DFT results

Mn3C in Pnma was studied in r²SCAN (remark: the magnetic order is undecided), where its largest atomic moment equals 2.86 μB, its magnetisation equals 0.73 T and its size of the spin polarisation at Fermi level equals 18 %. Within r²SCAN+U, W2FeMn4NaO12 in P1 (remark: the magnetic order is undecided) is found to have a largest atomic moment of 4.16 μB, a magnetisation of 0.77 T and a lead of parallel spins over the best other order of -67 meV per magnetic atom. GeV3OS4 in P-1 was studied in r²SCAN+rVV10, where its largest atomic moment equals 1.79 μB, its magnetisation equals 0.14 T, its size of the spin polarisation at Fermi level equals 20 % and its lead of parallel spins over the best other order equals -72 meV per magnetic atom. Al2HfNd in P63/mmc was studied in r²SCAN (remark: 4f moments left out; the magnetic order is undecided), where its largest atomic moment equals 0.17 μB, its magnetisation equals 0.04 T, its size of the spin polarisation at Fermi level equals 41 % and its lead of parallel spins over the best other order equals 2 meV per magnetic atom. PdNiCo8 in P4/m was studied in r²SCAN, where its largest atomic moment equals 2.08 μB, its magnetisation equals 1.69 T, its size of the spin polarisation at Fermi level equals 69 % and its lead of parallel spins over the best other order equals 150 meV per magnetic atom. Within r²SCAN+U, Cr2PbBaO5 in P1 is found to have a largest atomic moment of 2.43 μB, a magnetisation of 0.00 T and a lead of parallel spins over the best other order of -18 meV per magnetic atom. Co3C in Pnma was studied in r²SCAN, where its largest atomic moment equals 1.38 μB, its magnetisation equals 1.27 T, its size of the spin polarisation at Fermi level equals 60 % and its lead of parallel spins over the best other order equals 43 meV per magnetic atom. Within r²SCAN+U+rVV10, FeBr3 in R-3c is found to have a largest atomic moment of 3.94 μB, a magnetisation of 0.00 T and a lead of parallel spins over the best other order of -128 meV per magnetic atom. When FeBr3 (R-3) is measured, the ordered moment is 4.9 μB (single crystal, for Fe, 4.8 K, single-crystal neutron diffraction). BaMn2Cr2F12 in Pn-3m was studied in r²SCAN, where its largest atomic moment equals 4.20 μB, its magnetisation equals 0.72 T and its lead of parallel spins over the best other order equals 10.8 meV per magnetic atom. Within r²SCAN, Gd4O5 in I4cm (remark: the magnetic order is undecided) is found to have a largest atomic moment of 6.96 μB, a magnetisation of 1.62 T and a lead of parallel spins over the best other order of -2 meV per magnetic atom. AlBe2MnNb2 in Cmcm was studied in r²SCAN, where its largest atomic moment equals 3.24 μB, its magnetisation equals 0.00 T, its size of the spin polarisation at Fermi level equals 0.00 % and its lead of parallel spins over the best other order equals -90.5 meV per magnetic atom. Ga2Mn5O8 in I-42m was studied in r²SCAN+U, where its largest atomic moment equals 4.02 μB, its magnetisation equals 0.00 T and its lead of parallel spins over the best other order equals -133 meV per magnetic atom. Mo2ZnO6 in P321 was studied in r²SCAN, where its largest atomic moment equals 0.57 μB, its magnetisation equals 0.24 T, its size of the spin polarisation at Fermi level equals 94 % and its lead of parallel spins over the best other order equals 20 meV per magnetic atom. CuFeC2O6 in P21/c was studied in r²SCAN+U+rVV10, where its largest atomic moment equals 3.53 μB, its magnetisation equals 0.00 T and its lead of parallel spins over the best other order equals -1 meV per magnetic atom. Within r²SCAN, GaNi2Mn2As in P21/m is found to have a largest atomic moment of 3.90 μB, a magnetisation of 0.00 T, a size of the spin polarisation at Fermi level of 0.00 % and a lead of parallel spins over the best other order of -12 meV per magnetic atom. Within r²SCAN+U, MnFe2IrO6 in I212121 is found to have a largest atomic moment of 3.95 μB, a magnetisation of 0.11 T and a lead of parallel spins over the best other order of -76 meV per magnetic atom.